NiAgPt2 (R-3m) by DFT-PBEsol -> volume 14.3 A^3/atom
naquite (iron monosilicide) by MACE-MPA-0 (machine-learned potential) -> volume 10.7 A^3/atom
BaSrInTaO$_6$ (F-43m) by SevenNet-l3i5 (machine-learned potential) -> volume 14.5 A^3/atom
ordered Ta$_5$Ge$_{1.5}$Si$_{1.5}$ (Fmm2) by LAK -> volume 16.6 A^3/atom
ordered InTe$_{0.5}$Se$_{0.25}$S$_{0.25}$ (Pm) by DFT-PBE -> volume 30.6 A^3/atom
ordered InAs$_{0.75}$Sb$_{0.25}$ (Amm2) by PET-MAD-S 1.6+D3(BJ) (machine-learned potential) -> volume 29.5 A^3/atom
Ta3Nb3C4 (P3m1) by MACE-MPA-0 (machine-learned potential) -> volume 13.3 A^3/atom
CsCl-type HfRu by DFT-PBE -> volume 17.1 A^3/atom; vs measured: volume = 16.77 Å³/atom (diffraction)
w-boron nitride (P6$_3$mc), at 4 GPa by DFT (LDA) -> volume 5.7 A^3/atom; vs measured: BN (F-43m) at ambient pressure: volume = 5.91 Å³/atom (diffraction)
YNi$_2$B$_2$C (yttrium nickel borocarbide) (I4/mmm), at 3 GPa by DFT-PBE -> volume 10.7 A^3/atom
CdFeOS (R3m) by DFT-PBEsol -> volume 13.9 A^3/atom
L12 Fe$_3$Ge by PET-OMat-S (machine-learned potential) -> volume 12.0 A^3/atom; vs measured: Fe3Ge (P63/mmc): volume = 12.21 Å³/atom (diffraction)
MnCoSeTe (P3m1), +0.5% uniaxial strain along [0001] by DFT-PBEsol -> volume 16.9 A^3/atom
ordered LiCl$_{0.8}$Br$_{0.2}$ (I4/mmm), at 8 GPa by DFT-PBEsol -> volume 14.4 A^3/atom
In$_2$GaAsSb$_2$ (Imm2), uniaxial strain ∥ [010]: +0.75% by PET-OMAD-S+D3(BJ) (machine-learned potential) -> volume 29.3 A^3/atom
ordered In$_{0.75}$Al$_{0.25}$N (Pm), uniaxial strain ∥ [100]: +2% by GFN1-xTB (tight binding) -> volume 16.2 A^3/atom
ordered Sn$_{0.25}$Ge$_{0.75}$ (P3m1), uniaxial strain ∥ [0001]: +1.2% by PET-OMAD-S (machine-learned potential) -> volume 25.8 A^3/atom
V$_2$O$_5$ (vanadium pentoxide) (P-1) by PET-OMAD-S+D3(BJ) (machine-learned potential) -> volume 12.4 A^3/atom; vs measured: V2O5 (Pmmn): volume = 12.65 Å³/atom (diffraction)
In$_2$Cu (Fm-3m), at 20 GPa by optB88-vdW -> volume 17.9 A^3/atom
Pt4S3Se4Te (Pm) by rev-vdW-DF2 -> volume 21.5 A^3/atom
NaLaZr$_2$O$_6$ (I-42m) by DFT-PBE -> volume 13.8 A^3/atom
Ca$_3$O$_2$Se (P-3m1) by LAK -> volume 17.7 A^3/atom
Mo$_2$O$_3$S$_3$ (Cmm2) by PBE+D3(BJ) -> volume 22.0 A^3/atom
TaCo (P-6m2) by r²SCAN+rVV10 -> volume 14.5 A^3/atom